Calculated properties

Calculations on ICl3 in P-1 with r2SCANh yield a theoretical Eg (direct) of 2.796 eV.

Calculations on BiAs2ScSe2Te4 in Pm with B3LYP yield a theoretical Eg (direct) of 1.129 eV.

With optB86b-vdW, we obtain for NpPd2Ge2 in I4/mmm a magnetic moment per atom of 0.76 μ_B/atom.

Calculations on GdGa2Sb in P4/mmm with HSE06 yield a magnetic moment per atom of 1.77 μ_B/atom.

With HSE06, we obtain for SrNi2P2 in I4/mmm a second-order elastic constant C33 of 70.94 GPa, a second-order elastic constant C44 of 45.27 GPa, a Hill-averaged Poisson ratio of 0.242, an isotropic aggregate VP of 4.794 km s⁻¹, a S-wave velocity of the polycrystalline material of 2.796 km s⁻¹ and a Debye temperature ΘD from the average sound velocity of 361.3 K. In the lab, SrNi2P2 (Immm) shows a Debye temperature of 348 K (calorimetric, specific heat).

Calculations on HfAuCu4 in F-43m with PET-MAD-S 1.6 (machine-learned potential) yield a Hill shear modulus of 76.70 GPa, a Young's modulus (Voigt–Reuss–Hill average) of 196.5 GPa, a second-order elastic constant C11 of 234.7 GPa, a second-order elastic constant C12 of 106.8 GPa, a second-order elastic constant C44 of 86.64 GPa and a Hill-averaged Poisson ratio of 0.281.

Calculations on Pd8CuAg in P4/m with PBEsol yield a theoretical bandgap of 0.00 eV.

With HSE12s, we obtain for tetragonal PdF2 (relaxed from the Pnnm structure) (remark: doubtful) a theoretical bandgap of 0.78 eV.

With PET-MAD-S 1.6 (machine-learned potential), we obtain for W3Sn in Pm-3n a ΔEf of 0.38 eV atom⁻¹.

Calculations on Sr2Ta2O7 in Cmc21 (ε_biax = +3% in the (001) plane) with r²SCAN yield a maximum first-shell Sr–neighbour separation r_max of 2.939 Å and an out-of-plane strain normal to (001) of -1.943 %.

Calculations on AsF4 in P1 with PET-MAD-S 1.6+D3(BJ) (machine-learned potential) yield an atomic volume of 14.0 Å3/atom.

Calculations on Sr2Mg2SiGe in Pmc21 with B3LYP yield a lowest photon energy hν with α ≥ 10 μm⁻¹ of 2.030 eV, a reflectivity at 589 nm of 46.23 %, an Im(ñ) at 589 nm of 0.709, a refractive index n (λ = 193 nm) of 0.953 and an Im(ñ) at 193 nm of 1.927.